First-principles data

compound, space group, system, method, remark, result, expt.
Cs2ScSbTe4, P2/m, -, DFT-HSE06, -, theoretical minimum direct band gap 1.73 eV, -
TeO2, I-42d, -, r2SCAN+D4, -, formation energy from the elements -1.02 eV per atom, TeO2 (P43212): formation enthalpy = -322.7 kJ/mol (298.15 K)
Er2Si2O7, C2/m, -, DFT-PBE, 4f moments left out, net magnetization 0.00 Bohr magnetons per atom, -
BaPt2Sb2, P4/nmm, -, DFT-r2SCAN, -, V/N 24.3 Å³ per atom, -
BaTi2O5, C2, -, DFT-r2SCAN, -, ρ 5.09 g/cm^3; energy relative to competing phases 5 meV atom⁻¹; crystal binding energy relative to isolated atoms 6.59 eV per atom, "density = 5.2 g/cm³ (monoclinic, single crystal)"
Ca2Rh3Ga, R-3m, -, DFT-r2SCAN, -, V/N 17.7 Å³ per atom, -
CaLaCoO4, P4/nmm, without spin polarization, DFT-r2SCAN, -, ρ 5.89 g/cm^3; crystal binding energy relative to isolated atoms 5.86 eV per atom, -
LiPtAsS2, Cmc2_1, -, DFT-PBE, -, ρ 6.06 g/cm^3; energy relative to competing phases -3 meV atom⁻¹; crystal binding energy relative to isolated atoms 3.94 eV per atom, -
Hg3S2F2, I2_13, -, DD-r2SCANH with spin-orbit coupling, -, theoretical energy gap 3.74 eV, -
MgSn2F6, P3m1, -, DFT-HSE06, -, theoretical energy gap 5.12 eV, -
Sc2ZnGe, Fm-3m, -, DFT-r2SCAN, -, net magnetization 0.00 Bohr magnetons per atom, -
EuPtIn2, Cmcm, -, DFT-r2SCAN, -, maximum atomic magnetic moment μ_max 6.79 μB; magnetization 0.88 T; modulus of the electron spin polarization P(E_F) 44 %; min(E_non-FM) − E_FM 10 meV per magnetic atom, -